Simulation summary

Formula & Symmetry & Theory & Remark & Result & measured \\
\hline
InAsO$_{4}$ & P3$_{1}$21 & MACE-MPA-0 (machine-learned potential) & - & volume 17.3 Å³ per atom & - \\
Pa & I4/mmm & PET-OMat-S (machine-learned potential) & - & volume 24.7 Å³ per atom & volume = 24.94 Å³/atom (diffraction) \\
Ir & - & r2SCAN & - & density of states within about 0.2 eV of the Fermi level 0.878 states/eV per atom; mean Fermi velocity 8.172 10⁵ m/s; shear modulus (Hill average) 239.9 GPa; Young's modulus (Hill average) 594.1 GPa; elastic constant C11 635.8 GPa; elastic constant C12 250.0 GPa & shear modulus = 208.88 GPa (A1 (fcc)), Young's modulus = 530 GPa (fcc, approximate), C11 = 580 GPa (single crystal, 300 K), C12 = 252 GPa (0 K) \\
Fe$_{4}$S$_{3}$F$_{5}$ & Cmcm & r2SCAN & not the ground state; doubtful: it includes the strain energy of another functional's geometry & energy of formation -1.47 eV per atom & - \\
Cd2ZnS2Se & P3m1 & Stillinger-Weber (force field) & - & shear modulus (Hill average) 36.19 GPa; Young's modulus (Hill average) 92.70 GPa; elastic constant C11 123.2 GPa; elastic constant C12 44.90 GPa; elastic constant C13 42.80 GPa; elastic constant C33 126.6 GPa & - \\
CoPtCu$_{4}$ & R$\bar{3}$m & MACE-MPA-0 (machine-learned potential) & - & lowest optical phonon at the zone centre (negative if imaginary) 42.48 cm⁻¹ & - \\
TiMoN$_{2}$ & P3m1 & r2SCAN & - & energy of formation -0.95 eV per atom & - \\
Cu4CdZnSn2S8 & P-42m & PET-MAD-S 1.6 (machine-learned potential) & - & volume 20.6 Å³ per atom & - \\